revTPSS run on orthorhombic Ta2O5 in Pmm2 (remark: doubtful: it includes the strain energy of another functional's geometry) finished: formation energy = -2.71 eV/atom [experiment: Ta2O5 (phase not stated): formation enthalpy -2031.8 kJ/mol]
r2SCAN+rVV10 run on trigonal Al3NP2 in P3m1 finished: Debye temperature ΘD from the average sound velocity = 598.8 K
DFT (PBE) run on hexagonal close-packed Ir finished: mean atomic volume = 14.6 Å3/atom [experiment: Ir (Fm-3m): volume 14.15 Å³/atom (diffraction)]
WC run on HfNb2N3 in P2/m, at 10 GPa finished: electronic density of states near the Fermi level (within about 0.4 eV) = 0.387 states/eV per atom
DFT (PBE) run on rhombohedral LiBiPb2O6 in R3 finished: computed energy band gap = 0.85 eV
HSE06@PBE run on trigonal Hf2Si3C5 in P3m1 finished: computed energy band gap = 2.01 eV
HSE06 hybrid DFT run on tetragonal Pb2HfZrO6 in I4mm, under 5 GPa finished: computed minimum direct energy gap = 3.675 eV
DFT (PBE) run on TbMn2OsSi4 in Cmcm finished: mean atomic volume = 14.4 Å3/atom